r²SCAN with HSE06 band edges gives Sn_Bi in rhombohedral Bi3ScO6 (R-3, No. 148) (growth conditions giving the lowest defect formation energy) a formation energy (EF = Eg/2) of 0.93 eV. r²SCAN with HSE06 band edges predicts that Mn_Cu in monoclinic Cu2GeS3 (Wyckoff 4a (0.0, 0.25, 0.5), at the chemical potential limit that most favors the defect) (remark: further charges may be stable) has a formation energy (EF = Eg/2) of 0.59 eV. r²SCAN+SOC gives holes in rhombohedral CdGa4As4S (R3m, No. 160) (remark: The undoped crystal's own electrons and holes change the coefficient by 10 μV/K or more up to 10¹⁸ per cm³ at 900 K, and the second set's often at heavier doping and lower temperature too. Those values hang on the gap, and on giving electrons and holes the same relaxation time. r2SCAN usually makes a gap too narrow. HSE06 gives these bands a gap of 1.17 eV) a thermopower at 300 K for a doping level of 1e+21 cm⁻³ of 36 uV/K. HSE06+SOC gives electrons in the conduction band of 51R-SiC (R3m, No. 160) a thermopower at 600 K for a doping level of 1e+18 cm⁻³ of -521 uV/K, a thermopower at 600 K for a doping level of 1e+19 cm⁻³ of -323 uV/K, a thermopower at 600 K for a doping level of 1e+20 cm⁻³ of -133 uV/K and a thermopower at 600 K for a doping level of 1e+21 cm⁻³ of -76 uV/K. r2SCAN predicts that monoclinic Y2CrCoSi2C (Cm, No. 8) has a spin-wave bandwidth of 204 meV, a spin wave stiffness parameter Dsw of 966 meV Å² and an exchange constant A of 3.8 pJ/m. r2SCAN gives the 197Au Mössbauer spectrum of tetragonal CaYAu4Zn2 (P4/mmm, No. 123) an Au Mössbauer ΔEQ of -0.22 mm/s, a main component Vzz of the EFG tensor at Au of -1.88 ×10²¹ V/m² and an EFG asymmetry parameter η at the Au site of 0.75. r²SCAN+SOC predicts that electrons in the conduction band of orthorhombic Ca4MgSi2N6 (Fddd, No. 70) has a maximum S²σ/τ at 900 K of 44 ×10¹⁰ W/(m K² s). HSE06 gives monoclinic MnCrBr6 (C2/m, No. 12) a calculated band gap Eg of 0.13 eV. r²SCAN+SOC predicts that orthorhombic FeOCl (Pmmn, No. 59) has a magnetic anisotropy energy density of 0.48 MJ/m³ and a MAE of 0.15 meV per magnetic atom. G0W0 from HSE06 gives rhombohedral Ba3V2O8 (R-3m, No. 166) (using the r²SCAN-relaxed structure) a calculated band gap Eg of 6.24 eV. Measurements on it find a band gap of 3.57 eV (powder, UV-vis diffuse reflectance). r2SCAN gives hexagonal Mg6AgAu (P-6m2, No. 187) a main component Vzz of the EFG tensor at Au of -6.05 ×10²¹ V/m², an EFG asymmetry parameter η at the Au site of 0.00, an absolute value of the nuclear quadrupole coupling constant of gold of 80.0 MHz and a maximum gold nuclear quadrupole resonance (NQR) frequency of 40.0 MHz. r²SCAN+rVV10 predicts that monoclinic Ag2CdSiTeSe3 (Cm, No. 8) has an Ag root mean square displacement (1D RMSD) at 298 K of 0.229 Å, a Cd root mean square displacement (1D RMSD) at 298 K of 0.167 Å, a Si root mean square displacement (1D RMSD) at 298 K of 0.114 Å, a Te root mean square displacement (1D RMSD) at 298 K of 0.163 Å and a Se root mean square displacement (1D RMSD) at 298 K of 0.149 Å.